DFT results

According to rev-vdW-DF2, Si3N [Cmmm] (at 3 GPa) has a volume per atom of 24 Å³ per atom.

At the PET-OMat-S (machine-learned potential) level, YbIn [Pm-3m] shows a volume per atom of 26 Å³ per atom. Experiment gives it a volume of 27.60 Å³/atom (diffraction).

According to r2SCAN-L, ScAu4Sn [F-43m] has a volume per atom of 20 Å³ per atom.

At the r2SCAN level, alpha-titanium shows a volume per atom of 17 Å³ per atom. In experiments on it, the volume is 17.64 Å³/atom (diffraction).

At the SevenNet-0 (machine-learned potential) level, IrNi3Cu4 [I4/mmm] (at 15 GPa) shows a volume per atom of 11 Å³ per atom.

According to MACE-MPA-0 (machine-learned potential), CuCoP2O7 [C2] (at 8 GPa) has a volume per atom of 11 Å³ per atom. In the lab, CuCoP2O7 (P1) at ambient pressure shows a volume of 10.79 Å³/atom (293 K, diffraction).

According to PBEsol, CuInSn2O6 [R3] (+2% uniaxial strain along [11-20]) has a volume per atom of 12 Å³ per atom.

At the SCAN+rVV10 level, NaBaTiBiO6 [F-43m] shows a volume per atom of 13 Å³ per atom.